According to GFN1-xTB (tight binding), a sulfur-for-phosphorus substitution (S_P) in B3N2P (No. 156) (site fraction 1/4) has a density of states within about 0.4 eV of the Fermi level of 0.117 states/eV per atom.

According to AM05, W3Mo2 (Fmmm) has a density of states within about 0.4 eV of the Fermi level of 0.569 states/eV per atom.

At the PBE+D3(BJ) level, a substitutional zinc atom (Zn_As) in black As (site fraction 1/24) (remark: doubtful) shows a density of states within about 0.4 eV of the Fermi level of 0.190 states/eV per atom.

According to LDA, substitutional Hg on the Sc site in Li5ScN2Te (#123) (1 in 4) (remark: doubtful) has a density of states within about 0.4 eV of the Fermi level of 0.156 states/eV per atom.

According to r²SCAN, a fluorine-for-oxygen substitution (F_O) (2-fold site) in InVO3 (No. 155) (doped with 4.17% fluorine) has a density of states within about 0.4 eV of the Fermi level of 0.210 states/eV per atom, a spin polarisation near the Fermi level of 98.57 %, a net spin moment of the cell of 17 μB and a largest spin moment on one atom of 1.663 μB.

At the optB88-vdW level, an iodine-for-sulfur substitution (I_S) in HfSTe (No. 156) (site fraction 1/9) (remark: doubtful) shows a density of states within about 0.4 eV of the Fermi level of 0.233 states/eV per atom.

At the r²SCAN level, an aluminum-for-silicon substitution (Al_Si) (next to 6 Co, 1 Ni and 6 Si) in Co3NiSi4 (No. 146) (doped with 25% aluminum) (remark: doubtful: the average over energy may be far from the value at the Fermi level itself, and can even change the other way) shows a density of states within about 0.4 eV of the Fermi level of 0.408 states/eV per atom.

At the PBEsol level, Si2CGe (R3m) shows a density of states within about 0.4 eV of the Fermi level of 0.237 states/eV per atom.

According to r²SCAN, AlFeCo2 (No. 123) has a density of states within about 0.4 eV of the Fermi level of 0.293 states/eV per atom, a spin polarisation near the Fermi level of 24.62 % and a largest spin moment on one atom of 2.922 μB. When CoFe0.5Al0.5 (Pm-3m) is measured, the ordered moment is 2.68 μB (film, 10 nm, for Fe, 300 K, XMCD sum rules).

At the PBE level, HfN (No. 71) shows a density of states within about 0.4 eV of the Fermi level of 0.293 states/eV per atom.

According to revTPSS, Zr substituting for Ti in TiMo3Al3 (R3) (1 in 5) has a density of states within about 0.4 eV of the Fermi level of 0.784 states/eV per atom.

According to LDA, Hf4Se4Te3S (No. 156) has a density of states within about 0.4 eV of the Fermi level of 0.203 states/eV per atom.

According to PBEsol, Li (Cmcm) has a density of states within about 0.4 eV of the Fermi level of 0.469 states/eV per atom, a Drude plasma energy (mean over directions) of 6.481 eV and a resistivity times mean free path, ρλ (mean over directions) of 9.778 10⁻¹⁶ Ω m². In experiments on Li (Im-3m), the plasma energy is 6.4 eV (Drude fit to optical data).

According to PBE, Pt3Te2Se2S2 (No. 1) (remark: doubtful) has a density of states within about 0.4 eV of the Fermi level of 0.263 states/eV per atom.

According to PBE+D3(BJ), VTaSe4 (No. 187) (at a (0001) biaxial strain of -0.8%) has a density of states within about 0.4 eV of the Fermi level of 0.568 states/eV per atom, a spin polarisation near the Fermi level of -13.83 % and a largest spin moment on one atom of 0.813 μB.

At the PBE level, the neutral hafnium vacancy (V_Hf) in HfTe2 (No. 164) (supercell size: 27 atoms) shows a density of states within about 0.4 eV of the Fermi level of 0.377 states/eV per atom.

At the r²SCAN level, WMoN2 (No. 164) shows a density of states within about 0.4 eV of the Fermi level of 0.439 states/eV per atom.

According to LDA, a neutral Cu-on-Ru antisite in RuCuAl4 (R-3m) (24-atom cell) has a density of states within about 0.4 eV of the Fermi level of 0.382 states/eV per atom.

According to PBE, TaWS4 (No. 187) has a density of states within about 0.4 eV of the Fermi level of 0.326 states/eV per atom.

According to PBE, neutral antimony on the arsenic site (Sb_As) in CuPt-type Ga2AsSb (supercell size: 28 atoms) (remark: doubtful) has a density of states within about 0.4 eV of the Fermi level of 0.030 states/eV per atom.

According to r²SCAN, the neutral molybdenum vacancy (Vac_Mo) (site 1 of 2) in VMo3N4 (No. 164) (supercell size: 32 atoms) has a density of states within about 0.4 eV of the Fermi level of 0.419 states/eV per atom.

According to PBEsol, a copper-for-platinum substitution (Cu_Pt) in MnFe3Pt2Ni2 (No. 47) (site fraction 1/8) has a density of states within about 0.4 eV of the Fermi level of 1.118 states/eV per atom, a spin polarisation near the Fermi level of -29.87 %, a net spin moment of the cell of 52.14 μB and a largest spin moment on one atom of 2.917 μB.

At the PBE level, Co2Al5 (C2/m) shows a density of states within about 0.4 eV of the Fermi level of 0.413 states/eV per atom.

At the rev-vdW-DF2 level, neutral carbon on the nitrogen site (C_N) in Nb3CN2 (No. 187) (supercell size: 24 atoms) shows a density of states within about 0.4 eV of the Fermi level of 0.435 states/eV per atom.